Relaxed structures from a DFT study of Pd on Sb's site in Sb2S3 (Pnma)

They can include metastable forms and reference structures, such as a clean host or a free molecule. Learned potentials proposed many of the starting structures, and made any amorphous part.

A periodic cell (PdS36Sb23, charge -1), relaxed in HSE06:
60
Lattice="0 0 -11.2231 0 -11.4668 0 -11.522 0 0" pbc="T T T"
Sb -7.818 -10.319 -11.219
Sb -3.709 -10.321 -11.217
Sb -9.716 -6.941 -10.8
Sb -1.798 -6.941 -10.779
Sb -5.75 -6.936 -10.317
S -5.79 -1.485 -10.106
S -1.991 -1.457 -10.106
S -9.592 -1.436 -10.111
S -9.846 -9.241 -9.838
S -1.658 -9.233 -9.825
S -5.776 -9.197 -9.419
S -11.508 -6.295 -8.891
Sb -7.708 -2.564 -8.882
Sb -3.873 -2.578 -8.877
Sb -0.024 -2.503 -8.902
S -7.668 -6.299 -8.721
S -3.824 -6.341 -8.727
S -7.703 -0.574 -7.345
S -3.856 -0.585 -7.346
S -0.015 -0.539 -7.345
Sb -3.822 -8.269 -7.208
Sb -11.501 -8.173 -7.247
Sb -7.669 -8.235 -7.231
S -9.621 -3.439 -6.562
S -5.771 -3.428 -6.568
S -1.913 -3.44 -6.569
S -1.887 -7.154 -5.967
S -9.605 -7.141 -5.957
S -5.735 -7.331 -5.899
Sb -9.62 -1.177 -5.623
Sb -5.786 -1.183 -5.601
Sb -1.95 -1.178 -5.626
Sb -11.517 -4.528 -4.816
Sb -7.689 -4.54 -4.834
Sb -3.829 -4.539 -4.832
S -3.768 -10.116 -4.458
S -0.01 -10.043 -4.518
S -7.751 -10.107 -4.445
S -7.68 -2.291 -3.88
S -3.859 -2.287 -3.884
S -0.006 -2.29 -3.835
Sb -5.768 -9.097 -3.199
Sb -9.649 -9.005 -3.198
Sb -1.894 -9.018 -3.208
S -5.759 -5.179 -3.104
S -9.577 -5.128 -3.086
S -1.941 -5.126 -3.087
S -5.737 -11.035 -1.705
S -9.841 -10.899 -1.56
S -1.696 -10.904 -1.553
Sb -5.752 -3.206 -1.561
Sb -9.565 -3.124 -1.583
Sb -1.934 -3.126 -1.578
S -11.507 -7.43 -1.303
S -7.678 -8.117 -1.053
S -3.84 -8.108 -1.027
S -7.67 -4.259 -0.317
S -3.826 -4.263 -0.315
S -11.508 -4.101 -0.293
Pd -0.004 -10.107 -0.079

A periodic cell (PdS36Sb23, charge -2, net moment 1 μB), relaxed in HSE06:
60
Lattice="0 0 -11.2231 0 -11.4668 0 -11.522 0 0" pbc="T T T"
Sb -7.888 -10.212 -11.202
Sb -9.578 -6.856 -10.595
Sb -1.762 -6.923 -10.609
Sb -5.648 -6.87 -10.261
S -5.776 -1.458 -10.112
S -1.971 -1.473 -10.089
S -9.608 -1.415 -10.123
S -1.737 -9.212 -9.801
S -5.712 -9.132 -9.398
S -9.511 -8.983 -9.378
Sb -3.865 -2.582 -8.88
Sb -7.714 -2.527 -8.901
Sb -0.016 -2.531 -8.901
S -0.069 -6.211 -8.778
S -3.728 -6.277 -8.67
S -7.446 -6.124 -8.606
Sb -7.659 -8.208 -7.341
Sb -0.009 -8.181 -7.259
S -11.52 -0.568 -7.344
S -7.683 -0.566 -7.337
S -3.854 -0.597 -7.335
Sb -3.772 -8.225 -7.111
S -9.597 -3.46 -6.57
S -5.768 -3.449 -6.555
S -1.903 -3.45 -6.587
S -9.617 -7.173 -6.005
S -5.635 -7.239 -5.84
S -1.849 -7.176 -5.845
Sb -9.61 -1.19 -5.622
Sb -5.749 -1.193 -5.591
Sb -1.926 -1.21 -5.613
Sb -7.691 -4.555 -4.862
Sb -3.865 -4.582 -4.849
Sb -0.012 -4.574 -4.82
S -11.502 -10.153 -4.56
S -7.726 -10.098 -4.538
S -3.865 -10.072 -4.529
S -7.678 -2.32 -3.875
S -3.828 -2.317 -3.885
S -0.011 -2.314 -3.865
Sb -9.617 -9.051 -3.305
Sb -5.76 -9.029 -3.252
Sb -1.873 -9.253 -3.092
S -5.746 -5.167 -3.104
S -1.919 -5.18 -3.089
S -9.587 -5.146 -3.095
S -2.061 -11.275 -1.728
S -5.855 -10.959 -1.692
S -9.778 -10.854 -1.617
Sb -5.73 -3.169 -1.584
Sb -1.914 -3.171 -1.598
Sb -9.563 -3.132 -1.598
S -3.834 -8.131 -1.104
S -7.723 -7.987 -0.962
S -11.321 -7.601 -0.972
Pd -0.331 -9.906 -0.646
S -3.83 -4.256 -0.328
S -11.485 -4.155 -0.305
S -7.648 -4.233 -0.346
Sb -3.827 -10.311 -0.032

A periodic cell (PdS36Sb23, charge -3), relaxed in HSE06:
60
Lattice="0 0 -11.2231 0 -11.4668 0 -11.522 0 0" pbc="T T T"
Pd -0.037 -8.824 -11.06
Sb -9.681 -7.026 -10.42
Sb -1.893 -7.02 -10.402
Sb -5.784 -6.932 -10.306
S -9.615 -1.511 -10.157
S -1.981 -1.519 -10.158
S -5.799 -1.534 -10.15
S -9.634 -9.217 -9.369
S -1.921 -9.183 -9.324
S -5.778 -9.13 -9.327
Sb -7.716 -2.605 -8.898
Sb -3.882 -2.611 -8.898
Sb -0.037 -2.547 -8.923
S -7.692 -6.211 -8.667
S -3.887 -6.205 -8.642
S -0.004 -6.198 -8.629
S -7.722 -0.598 -7.409
S -3.864 -0.604 -7.412
S -0.031 -0.576 -7.38
Sb -3.855 -8.258 -7.199
Sb -7.699 -8.248 -7.19
Sb -0.014 -8.197 -7.166
S -9.626 -3.444 -6.612
S -5.778 -3.446 -6.625
S -1.937 -3.446 -6.613
S -9.594 -7.159 -5.896
S -5.778 -7.205 -5.894
S -1.932 -7.174 -5.892
Sb -9.636 -1.191 -5.645
Sb -1.996 -1.19 -5.648
Sb -5.817 -1.111 -5.633
Sb -7.671 -4.545 -4.918
Sb -3.87 -4.543 -4.926
Sb -0.008 -4.58 -4.841
S -7.576 -10.237 -4.727
S -3.975 -10.238 -4.727
S -0.032 -10.082 -4.484
S -7.697 -2.301 -3.925
S -3.863 -2.303 -3.925
S -0.017 -2.314 -3.899
Sb -5.778 -9.184 -3.478
S -5.771 -5.174 -3.164
S -1.954 -5.143 -3.154
Sb -9.7 -9.014 -3.13
Sb -1.897 -9.026 -3.146
S -9.586 -5.149 -3.148
S -0.022 -7.759 -1.868
S -5.772 -10.994 -1.699
S -1.938 -10.978 -1.653
S -9.653 -10.964 -1.634
Sb -9.594 -3.172 -1.609
Sb -5.763 -3.211 -1.614
Sb -1.928 -3.171 -1.61
S -7.746 -8.048 -0.908
S -3.808 -8.037 -0.905
S -11.519 -4.251 -0.372
S -7.678 -4.294 -0.38
S -3.838 -4.295 -0.383
Sb -3.771 -10.338 -0.097
Sb -7.847 -10.321 -0.045

A periodic cell (PdS36Sb23, charge -1, net moment 2 μB), relaxed in HSE06:
60
Lattice="0 0 -11.2231 0 -11.4668 0 -11.522 0 0" pbc="T T T"
Sb -9.646 -6.915 -10.636
Sb -1.859 -6.915 -10.629
Sb -5.748 -6.926 -10.389
S -5.792 -1.47 -10.124
S -1.967 -1.454 -10.123
S -9.621 -1.436 -10.129
S -9.715 -9.179 -9.667
S -1.785 -9.177 -9.665
S -5.757 -9.147 -9.416
Sb -3.871 -2.559 -8.892
Sb -7.715 -2.549 -8.902
Sb -0.027 -2.516 -8.895
S -11.51 -6.266 -8.827
S -7.685 -6.264 -8.743
S -3.815 -6.279 -8.74
Sb -3.813 -8.252 -7.252
Sb -7.67 -8.238 -7.265
S -7.702 -0.577 -7.349
S -3.861 -0.58 -7.348
S -0.018 -0.555 -7.342
Sb -11.5 -8.194 -7.236
S -9.617 -3.448 -6.574
S -5.773 -3.446 -6.583
S -1.922 -3.447 -6.58
S -5.736 -7.274 -5.954
S -9.596 -7.157 -5.962
S -1.884 -7.163 -5.966
Sb -9.624 -1.193 -5.618
Sb -5.789 -1.199 -5.615
Sb -1.952 -1.194 -5.619
Sb -7.688 -4.56 -4.848
Sb -3.838 -4.561 -4.842
Sb 0 -4.55 -4.841
S -7.722 -10.078 -4.518
S -3.807 -10.088 -4.516
S -0.008 -10.057 -4.521
S -7.691 -2.313 -3.881
S -3.852 -2.31 -3.885
S -0.01 -2.307 -3.859
Sb -5.768 -9.061 -3.238
Sb -9.614 -9.01 -3.243
Sb -1.925 -9.017 -3.244
S -9.595 -5.16 -3.099
S -5.76 -5.183 -3.109
S -1.928 -5.16 -3.098
S -5.753 -10.99 -1.723
S -9.718 -10.894 -1.621
S -1.798 -10.896 -1.612
Sb -9.583 -3.159 -1.596
Sb -5.753 -3.194 -1.583
Sb -1.922 -3.161 -1.59
S -11.511 -7.797 -1.073
S -7.663 -8.062 -1.021
S -3.846 -8.061 -1.012
S -7.668 -4.252 -0.332
S -3.831 -4.256 -0.328
S -11.509 -4.202 -0.328
Pd -11.513 -10.012 -0.074
Sb -7.795 -10.29 -0.016
Sb -3.716 -10.289 -0.008

A periodic cell (PdS36Sb23, charge +1), relaxed in DD-RSH-CAM:
60
Lattice="0 0 -11.2231 0 -11.4668 0 -11.522 0 0" pbc="T T T"
Sb -7.766 -10.292 -11.219
Sb -3.777 -10.302 -11.213
Sb -5.762 -6.978 -10.512
Sb -9.634 -6.826 -10.542
Sb -1.912 -6.843 -10.532
S -5.783 -1.453 -10.156
S -9.623 -1.415 -10.152
S -1.945 -1.438 -10.145
S -9.825 -9.215 -9.783
S -1.69 -9.21 -9.757
S -5.788 -9.189 -9.458
Sb -7.706 -2.52 -8.921
Sb -3.856 -2.534 -8.907
Sb -0.016 -2.506 -8.901
S -7.772 -6.36 -8.763
S -11.513 -6.291 -8.766
S -3.777 -6.392 -8.747
S -3.853 -0.566 -7.351
S -7.686 -0.56 -7.35
S -0.005 -0.548 -7.342
Sb -11.508 -8.261 -7.151
Sb -7.7 -8.32 -7.238
Sb -3.822 -8.348 -7.202
S -5.758 -3.455 -6.591
S -9.599 -3.449 -6.584
S -1.915 -3.449 -6.593
S -5.76 -7.315 -6.005
S -9.583 -7.196 -5.922
S -1.915 -7.2 -5.944
Sb -9.608 -1.201 -5.624
Sb -5.77 -1.21 -5.627
Sb -1.935 -1.203 -5.623
Sb -11.506 -4.535 -4.857
Sb -7.675 -4.557 -4.848
Sb -3.825 -4.557 -4.846
S -3.782 -10.085 -4.453
S -0.021 -9.973 -4.541
S -7.761 -10.083 -4.42
S -7.67 -2.32 -3.871
S -3.846 -2.316 -3.877
S -0.001 -2.303 -3.864
Sb -9.638 -8.864 -3.307
Sb -1.925 -8.871 -3.317
Sb -5.777 -9.017 -3.202
S -9.591 -5.17 -3.106
S -5.747 -5.219 -3.115
S -1.905 -5.179 -3.106
S -5.737 -10.98 -1.714
S -9.869 -10.737 -1.569
S -1.691 -10.741 -1.559
Sb -9.575 -3.179 -1.594
Sb -5.74 -3.237 -1.586
Sb -1.905 -3.194 -1.584
S -7.657 -8.048 -0.999
S -3.867 -8.042 -0.966
S -0.017 -7.886 -1.039
S -7.671 -4.276 -0.314
S -3.804 -4.29 -0.309
S -11.49 -4.249 -0.325
Pd -0.008 -9.933 -0.078

A periodic cell (PdS36Sb23, net moment 1 μB), relaxed in DD-RSH-CAM:
60
Lattice="0 0 -11.2231 0 -11.4668 0 -11.522 0 0" pbc="T T T"
Sb -9.654 -6.868 -10.656
Sb -1.87 -6.874 -10.64
Sb -5.757 -6.965 -10.441
S -5.795 -1.466 -10.138
S -9.618 -1.429 -10.137
S -1.976 -1.448 -10.131
S -9.826 -9.214 -9.804
S -1.686 -9.211 -9.794
S -5.781 -9.198 -9.457
Sb -3.873 -2.559 -8.901
Sb -7.716 -2.547 -8.91
Sb -0.03 -2.509 -8.898
S -3.799 -6.372 -8.762
S -11.513 -6.283 -8.831
S -7.728 -6.342 -8.77
S -7.701 -0.576 -7.348
S -3.867 -0.582 -7.349
S -0.019 -0.545 -7.344
Sb -7.689 -8.284 -7.247
Sb -3.826 -8.311 -7.218
Sb -11.508 -8.218 -7.211
S -9.619 -3.451 -6.573
S -5.774 -3.455 -6.573
S -1.923 -3.451 -6.582
S -5.752 -7.309 -5.973
S -9.593 -7.166 -5.958
S -1.908 -7.175 -5.97
Sb -9.624 -1.194 -5.622
Sb -5.788 -1.205 -5.615
Sb -1.953 -1.197 -5.624
Sb -7.689 -4.556 -4.839
Sb -3.838 -4.555 -4.837
Sb 0.001 -4.538 -4.837
S -0.019 -9.999 -4.552
S -7.754 -10.092 -4.459
S -3.784 -10.096 -4.477
S -7.689 -2.312 -3.871
S -3.857 -2.307 -3.877
S -0.014 -2.3 -3.852
Sb -9.64 -8.929 -3.276
Sb -1.918 -8.934 -3.283
Sb -5.775 -9.05 -3.216
S -9.6 -5.16 -3.091
S -5.76 -5.201 -3.107
S -1.927 -5.162 -3.091
S -5.745 -11.003 -1.727
S -9.856 -10.806 -1.586
S -1.693 -10.807 -1.577
Sb -9.582 -3.16 -1.587
Sb -5.753 -3.213 -1.576
Sb -1.924 -3.167 -1.58
S 0 -7.699 -1.15
S -7.668 -8.067 -1.034
S -3.86 -8.061 -1.013
S -7.675 -4.27 -0.318
S -3.827 -4.276 -0.313
S -11.508 -4.203 -0.31
Pd -0.004 -9.952 -0.112
Sb -7.794 -10.297 -0.012
Sb -3.743 -10.3 -0.012

A periodic cell (PdS36Sb23, charge -1), relaxed in DD-RSH-CAM:
60
Lattice="0 0 -11.2231 0 -11.4668 0 -11.522 0 0" pbc="T T T"
Sb -7.82 -10.321 -11.218
Sb -3.707 -10.322 -11.215
Sb -9.712 -6.942 -10.797
Sb -1.801 -6.94 -10.776
Sb -5.75 -6.936 -10.322
S -5.791 -1.483 -10.11
S -1.992 -1.455 -10.109
S -9.593 -1.433 -10.114
S -9.842 -9.241 -9.831
S -1.661 -9.232 -9.819
S -5.777 -9.199 -9.417
S -11.507 -6.291 -8.89
Sb -7.709 -2.567 -8.884
Sb -3.874 -2.581 -8.879
Sb -0.025 -2.507 -8.904
S -7.671 -6.297 -8.723
S -3.821 -6.339 -8.729
S -7.704 -0.572 -7.347
S -3.857 -0.583 -7.348
S -0.015 -0.538 -7.347
Sb -3.821 -8.272 -7.206
Sb -11.501 -8.173 -7.243
Sb -7.669 -8.236 -7.23
S -9.621 -3.441 -6.562
S -5.771 -3.43 -6.57
S -1.913 -3.442 -6.57
S -1.887 -7.151 -5.963
S -9.604 -7.137 -5.953
S -5.735 -7.327 -5.897
Sb -9.62 -1.175 -5.622
Sb -5.787 -1.181 -5.602
Sb -1.951 -1.177 -5.625
Sb -11.517 -4.53 -4.817
Sb -7.689 -4.542 -4.835
Sb -3.829 -4.54 -4.833
S -7.752 -10.108 -4.451
S -3.768 -10.118 -4.464
S -0.01 -10.043 -4.523
S -7.68 -2.288 -3.879
S -3.86 -2.284 -3.884
S -0.006 -2.288 -3.835
Sb -5.768 -9.098 -3.201
Sb -9.65 -9.003 -3.197
Sb -1.893 -9.016 -3.207
S -5.758 -5.18 -3.102
S -9.577 -5.129 -3.085
S -1.941 -5.126 -3.086
S -5.737 -11.039 -1.705
S -9.841 -10.903 -1.563
S -1.696 -10.907 -1.555
Sb -5.751 -3.203 -1.559
Sb -9.564 -3.12 -1.582
Sb -1.933 -3.121 -1.577
S -11.507 -7.429 -1.31
S -7.676 -8.116 -1.055
S -3.841 -8.107 -1.028
S -7.67 -4.262 -0.314
S -3.824 -4.265 -0.312
S -11.508 -4.101 -0.289
Pd -0.004 -10.11 -0.073

A periodic cell (PdS36Sb23, charge -2, net moment 1 μB), relaxed in DD-RSH-CAM:
60
Lattice="0 0 -11.2231 0 -11.4668 0 -11.522 0 0" pbc="T T T"
Sb -1.745 -6.942 -10.652
Sb -9.598 -6.895 -10.647
Sb -5.663 -6.822 -10.209
S -1.971 -1.463 -10.1
S -9.609 -1.419 -10.134
S -5.781 -1.444 -10.121
S -1.758 -9.224 -9.776
S -5.719 -9.1 -9.384
S -9.497 -8.996 -9.385
Sb -3.868 -2.566 -8.877
Sb -7.711 -2.525 -8.909
Sb -0.019 -2.535 -8.909
S -0.071 -6.217 -8.81
S -3.744 -6.237 -8.656
S -7.478 -6.099 -8.596
Sb -11.518 -8.178 -7.274
Sb -7.674 -8.205 -7.346
S -11.518 -0.568 -7.347
S -7.684 -0.561 -7.34
S -3.858 -0.583 -7.338
Sb -3.789 -8.202 -7.121
S -9.595 -3.458 -6.571
S -1.905 -3.453 -6.596
S -5.77 -3.448 -6.559
S -9.626 -7.156 -6.01
S -1.842 -7.165 -5.859
S -5.646 -7.239 -5.83
Sb -9.615 -1.185 -5.626
Sb -5.762 -1.198 -5.59
Sb -1.919 -1.21 -5.612
Sb -7.701 -4.557 -4.867
Sb -3.867 -4.581 -4.838
Sb -0.022 -4.573 -4.826
S -0.009 -10.187 -4.545
S -7.737 -10.073 -4.54
S -3.859 -10.057 -4.529
S -7.679 -2.317 -3.873
S -3.831 -2.31 -3.88
S -0.01 -2.308 -3.867
Sb -9.645 -9.084 -3.287
Sb -5.789 -8.995 -3.229
Sb -1.943 -9.212 -3.15
S -9.591 -5.15 -3.095
S -5.744 -5.165 -3.1
S -1.921 -5.167 -3.085
S -2.025 -11.204 -1.711
S -5.857 -10.96 -1.716
S -9.735 -10.919 -1.618
Sb -5.726 -3.162 -1.582
Sb -9.564 -3.135 -1.599
Sb -1.912 -3.146 -1.595
S -3.832 -8.13 -1.126
S -7.728 -8.017 -1.021
S -11.358 -7.669 -1.002
Pd -0.169 -10.077 -0.384
S -11.492 -4.157 -0.305
S -7.646 -4.227 -0.341
S -3.821 -4.24 -0.32
Sb -7.824 -10.25 -0.021
Sb -3.768 -10.3 -0.029

A periodic cell (PdS36Sb23, charge -3), relaxed in DD-RSH-CAM:
60
Lattice="0 0 -11.2231 0 -11.4668 0 -11.522 0 0" pbc="T T T"
Pd -0.038 -8.816 -11.073
Sb -9.676 -7.024 -10.416
Sb -1.897 -7.016 -10.397
Sb -5.783 -6.932 -10.313
S -9.616 -1.507 -10.162
S -5.8 -1.531 -10.155
S -1.983 -1.515 -10.162
S -9.629 -9.215 -9.361
S -1.927 -9.181 -9.315
S -5.778 -9.131 -9.327
Sb -7.716 -2.606 -8.901
Sb -3.884 -2.613 -8.901
Sb -0.038 -2.549 -8.926
S -7.696 -6.211 -8.671
S -3.884 -6.206 -8.644
S -0.004 -6.2 -8.629
S -7.724 -0.595 -7.411
S -3.864 -0.602 -7.414
S -0.031 -0.574 -7.382
Sb -7.7 -8.254 -7.191
Sb -3.853 -8.264 -7.198
Sb -0.013 -8.203 -7.164
S -9.627 -3.447 -6.613
S -5.777 -3.449 -6.627
S -1.937 -3.448 -6.615
S -9.593 -7.159 -5.895
S -5.778 -7.203 -5.892
S -1.932 -7.175 -5.888
Sb -9.637 -1.19 -5.644
Sb -1.995 -1.19 -5.648
Sb -5.817 -1.11 -5.633
Sb -7.672 -4.547 -4.918
Sb -3.869 -4.545 -4.925
Sb -0.008 -4.583 -4.842
S -7.579 -10.234 -4.73
S -3.974 -10.237 -4.729
S -0.032 -10.086 -4.486
S -7.699 -2.299 -3.923
S -3.863 -2.3 -3.923
S -0.017 -2.312 -3.898
Sb -5.779 -9.178 -3.478
S -5.77 -5.176 -3.162
S -1.955 -5.145 -3.153
Sb -9.699 -9.015 -3.13
Sb -1.897 -9.027 -3.145
S -9.585 -5.151 -3.145
S -0.022 -7.746 -1.876
S -5.773 -10.995 -1.699
S -1.939 -10.984 -1.653
S -9.652 -10.968 -1.635
Sb -9.593 -3.169 -1.608
Sb -5.762 -3.209 -1.613
Sb -1.927 -3.168 -1.609
S -7.748 -8.048 -0.907
S -3.806 -8.036 -0.904
S -11.518 -4.253 -0.368
S -7.676 -4.296 -0.376
S -3.837 -4.298 -0.38
Sb -3.769 -10.34 -0.092
Sb -7.849 -10.324 -0.04

A periodic cell (PdS36Sb23, charge -1, net moment 2 μB), relaxed in DD-RSH-CAM:
60
Lattice="0 0 -11.2231 0 -11.4668 0 -11.522 0 0" pbc="T T T"
Sb -9.643 -6.918 -10.635
Sb -1.861 -6.917 -10.628
Sb -5.748 -6.924 -10.389
S -5.794 -1.469 -10.126
S -1.966 -1.452 -10.127
S -9.625 -1.432 -10.133
S -9.703 -9.179 -9.654
S -1.797 -9.176 -9.653
S -5.757 -9.149 -9.415
Sb -7.717 -2.552 -8.903
Sb -3.871 -2.562 -8.893
Sb -0.027 -2.523 -8.895
S -11.51 -6.263 -8.827
S -7.683 -6.257 -8.74
S -3.817 -6.272 -8.736
S -7.702 -0.575 -7.35
S -3.861 -0.579 -7.35
Sb -7.667 -8.236 -7.262
S -0.018 -0.554 -7.345
Sb -3.815 -8.252 -7.249
Sb -11.499 -8.195 -7.235
S -9.616 -3.451 -6.574
S -1.923 -3.45 -6.58
S -5.773 -3.448 -6.587
S -9.595 -7.154 -5.957
S -1.883 -7.16 -5.962
S -5.736 -7.267 -5.946
Sb -9.625 -1.193 -5.617
Sb -5.789 -1.199 -5.615
Sb -1.951 -1.194 -5.618
Sb -7.687 -4.56 -4.849
Sb -3.839 -4.561 -4.843
Sb 0.001 -4.551 -4.842
S -7.72 -10.079 -4.526
S -3.809 -10.09 -4.523
S -0.009 -10.059 -4.526
S -7.691 -2.309 -3.881
S -3.852 -2.306 -3.885
S -0.01 -2.304 -3.858
Sb -5.769 -9.06 -3.239
Sb -9.614 -9.01 -3.244
Sb -1.926 -9.018 -3.245
S -9.594 -5.161 -3.098
S -5.76 -5.184 -3.107
S -1.929 -5.16 -3.097
S -5.753 -10.994 -1.724
S -9.708 -10.907 -1.631
S -1.808 -10.909 -1.622
Sb -9.581 -3.155 -1.595
Sb -5.752 -3.189 -1.583
Sb -1.922 -3.157 -1.589
S -11.511 -7.797 -1.078
S -7.662 -8.061 -1.023
S -3.847 -8.06 -1.014
S -7.667 -4.254 -0.328
S -3.831 -4.258 -0.325
S -11.508 -4.201 -0.324
Pd -11.513 -10.018 -0.069
Sb -7.794 -10.291 -0.016
Sb -3.717 -10.291 -0.007

A periodic cell (PdS36Sb23, charge -2, net moment 1 μB), relaxed in HSE06:
60
Lattice="0 0 -11.2231 0 -11.4668 0 -11.522 0 0" pbc="T T T"
Sb -1.747 -6.94 -10.656
Sb -9.593 -6.897 -10.642
Sb -5.656 -6.828 -10.215
S -1.968 -1.463 -10.094
S -9.609 -1.419 -10.128
S -5.785 -1.449 -10.118
S -1.733 -9.229 -9.793
S -5.727 -9.101 -9.391
S -9.508 -8.995 -9.383
Sb -3.869 -2.561 -8.879
Sb -7.712 -2.524 -8.907
Sb -0.016 -2.527 -8.909
S -0.066 -6.229 -8.813
S -3.739 -6.245 -8.659
S -7.478 -6.111 -8.6
Sb -7.68 -8.209 -7.348
Sb 0 -8.178 -7.267
S -11.516 -0.566 -7.348
S -7.688 -0.563 -7.341
S -3.857 -0.586 -7.334
Sb -3.787 -8.205 -7.121
S -9.597 -3.455 -6.571
S -5.77 -3.441 -6.555
S -1.906 -3.444 -6.591
S -9.631 -7.165 -6.006
S -1.847 -7.165 -5.861
S -5.644 -7.242 -5.837
Sb -9.617 -1.184 -5.627
Sb -5.764 -1.188 -5.592
Sb -1.918 -1.201 -5.611
Sb -7.703 -4.557 -4.867
Sb -3.872 -4.589 -4.838
Sb -0.02 -4.576 -4.826
S -11.517 -10.177 -4.541
S -7.748 -10.077 -4.538
S -3.86 -10.053 -4.517
S -7.68 -2.32 -3.876
S -3.832 -2.318 -3.885
S -0.012 -2.313 -3.871
Sb -9.64 -9.078 -3.269
Sb -1.924 -9.212 -3.156
Sb -5.796 -9.009 -3.234
S -9.592 -5.15 -3.095
S -5.749 -5.166 -3.101
S -1.92 -5.164 -3.084
S -2.01 -11.191 -1.712
S -5.858 -10.961 -1.709
S -9.754 -10.92 -1.61
Sb -5.733 -3.168 -1.584
Sb -1.913 -3.15 -1.591
Sb -9.564 -3.137 -1.6
S -3.83 -8.14 -1.122
S -7.718 -8.011 -1.009
S -11.355 -7.655 -0.994
Pd -0.168 -10.052 -0.402
S -11.491 -4.156 -0.308
S -7.651 -4.227 -0.343
S -3.826 -4.238 -0.328
Sb -3.756 -10.308 -0.026
Sb -7.835 -10.24 -0.034

A periodic cell (PdS36Sb23, charge -2, net moment 1 μB), relaxed in DD-RSH-CAM:
60
Lattice="0 0 -11.2231 0 -11.4668 0 -11.522 0 0" pbc="T T T"
Sb -1.744 -6.956 -10.681
Sb -9.609 -6.907 -10.646
Sb -5.662 -6.828 -10.221
S -1.973 -1.452 -10.101
S -9.618 -1.414 -10.13
S -5.791 -1.448 -10.119
S -1.732 -9.241 -9.774
S -5.723 -9.099 -9.38
S -9.513 -9.009 -9.382
Sb -3.872 -2.563 -8.877
Sb -7.718 -2.53 -8.91
Sb -0.024 -2.532 -8.911
S -0.069 -6.232 -8.827
S -3.753 -6.237 -8.663
S -7.493 -6.106 -8.608
Sb -7.691 -8.212 -7.366
Sb -11.513 -8.18 -7.269
S -7.69 -0.564 -7.339
S -3.866 -0.581 -7.339
S -0.001 -0.566 -7.345
Sb -3.799 -8.193 -7.118
S -9.603 -3.458 -6.57
S -5.774 -3.445 -6.561
S -1.914 -3.449 -6.597
S -9.632 -7.16 -6.004
S -1.845 -7.151 -5.867
S -5.65 -7.23 -5.832
Sb -9.622 -1.185 -5.624
Sb -5.771 -1.193 -5.594
Sb -1.925 -1.207 -5.611
Sb -7.713 -4.554 -4.872
Sb -3.877 -4.584 -4.835
Sb -0.033 -4.572 -4.831
S -0.013 -10.177 -4.535
S -7.75 -10.068 -4.542
S -3.866 -10.064 -4.521
S -7.687 -2.316 -3.877
S -3.838 -2.309 -3.879
S -0.017 -2.305 -3.872
Sb -9.645 -9.086 -3.264
Sb -1.947 -9.165 -3.187
Sb -5.808 -8.998 -3.232
S -9.599 -5.151 -3.101
S -5.753 -5.167 -3.101
S -1.926 -5.158 -3.081
S -1.97 -11.13 -1.705
S -5.851 -10.97 -1.726
S -9.709 -10.947 -1.614
Sb -5.735 -3.162 -1.588
Sb -9.57 -3.139 -1.601
Sb -1.918 -3.133 -1.598
S -3.831 -8.124 -1.115
S -7.722 -8.026 -1.032
S -11.373 -7.676 -1.019
S -11.501 -4.154 -0.305
S -7.654 -4.228 -0.342
S -3.824 -4.232 -0.326
Pd -0.046 -10.141 -0.223
Sb -7.771 -10.269 -0.061
Sb -3.701 -10.291 -0.014

A periodic cell (PdS36Sb23, charge +1, net moment 2 μB), relaxed in DD-RSH-CAM with forces of up to 0.17 eV/Å left:
60
Lattice="0 0 -11.2231 0 -11.4668 0 -11.522 0 0" pbc="T T T"
Sb -9.651 -6.892 -10.643
Sb -1.885 -6.888 -10.638
Sb -5.768 -6.981 -10.423
S -5.791 -1.466 -10.138
S -9.606 -1.43 -10.144
S -1.963 -1.447 -10.125
S -9.837 -9.232 -9.797
S -1.69 -9.219 -9.794
S -5.785 -9.208 -9.438
Sb -3.866 -2.569 -8.901
Sb -7.701 -2.548 -8.887
Sb -0.032 -2.512 -8.874
S -7.731 -6.351 -8.763
S -3.805 -6.381 -8.757
S -11.518 -6.282 -8.838
S -3.856 -0.59 -7.359
S -7.699 -0.569 -7.343
S -0.002 -0.532 -7.346
Sb -7.703 -8.297 -7.227
Sb -3.836 -8.323 -7.203
Sb -11.518 -8.214 -7.2
S -5.767 -3.455 -6.576
S -9.618 -3.442 -6.571
S -1.915 -3.443 -6.595
S -5.762 -7.312 -5.968
S -9.603 -7.159 -5.955
S -1.921 -7.17 -5.962
Sb -9.616 -1.191 -5.613
Sb -5.771 -1.212 -5.622
Sb -1.949 -1.201 -5.633
Sb -3.831 -4.558 -4.817
Sb -11.51 -4.532 -4.829
Sb -7.696 -4.548 -4.831
S -7.758 -10.098 -4.451
S -3.778 -10.1 -4.462
S -0.014 -10.016 -4.545
S -7.671 -2.306 -3.853
S -3.85 -2.304 -3.865
S -0.015 -2.293 -3.841
Sb -1.911 -8.95 -3.282
Sb -9.637 -8.943 -3.27
Sb -5.774 -9.053 -3.219
S -9.601 -5.157 -3.093
S -5.753 -5.208 -3.114
S -1.928 -5.158 -3.09
S -5.752 -11.003 -1.723
S -9.855 -10.813 -1.578
S -1.703 -10.811 -1.57
Sb -9.59 -3.159 -1.572
Sb -5.754 -3.237 -1.575
Sb -1.918 -3.168 -1.577
S -11.52 -7.688 -1.149
S -7.673 -8.062 -1.033
S -3.865 -8.06 -1.017
S -7.678 -4.295 -0.34
S -3.822 -4.298 -0.328
S -11.505 -4.211 -0.319
Pd -0.013 -9.949 -0.113
Sb -7.797 -10.301 -0.009
Sb -3.757 -10.308 -0.007
